Calculated properties

According to HSE, the (100) face of Cl4 Cs2 Yb1 [I4/mmm] (10.6 Å thick film) (remark: doubtful) has a theoretical electronic band gap of 2.65 eV.
At the HSE level, a (001)-oriented film of Nb1 Ti2 (~13 Å thick, outermost Ti replaced by Hf) shows a theoretical electronic band gap of 0.00 eV.
At the r²SCAN level, Rb2TeBr6 [I4/m] shows a theoretical electronic band gap of 2.25 eV. When Rb2TeBr6 (Fm-3m) is measured, the optical gap is 2.07 eV (powder, UV-visible absorption edge).
At the HSE level, As1 Hf4 Ir1 [P4/mcc] shows a theoretical electronic band gap of 0.00 eV.
At the HISS+SOC level, the (010) surface of Pb2CdSeTe2 [Imm2] (6.2 Å film) shows a theoretical electronic band gap of 1.05 eV.
According to HISS, the (101̄0) face of Ir3 Mg2 Sb1 [P3̄m1] (15.3 Å thick film) has a theoretical electronic band gap of 0.00 eV.
According to HSE, the (010) face of Al1 As2 In2 Sb1 [Cm] (6.5 Å thick film) has a theoretical electronic band gap of 0.86 eV.
At the HSE level, the (100) face of Ag2 F5 H2 [Immm] (3.5 Å thick film) shows a theoretical electronic band gap of 0.00 eV.
According to HSE12, the (101) face of Fe1 Ta4 Zn1 [P4/mcc] (7.8 Å thick film) has a theoretical electronic band gap of 0.00 eV.
According to GGA-PBEsol, Ra2BiSb3O12 [C2] has a theoretical electronic band gap of 2.00 eV.
According to SCAN+rVV10, a (110)-oriented film of Cr1 Ir4 (roughly 8 Å in thickness, corresponding to a {210} face of the cubic parent) has a theoretical electronic band gap of 0.00 eV.
At the r²SCAN level, the (010) face of In3 Mg1 Sn2 [Cmmm] (14.3 Å thick film) shows a theoretical electronic band gap of 0.00 eV.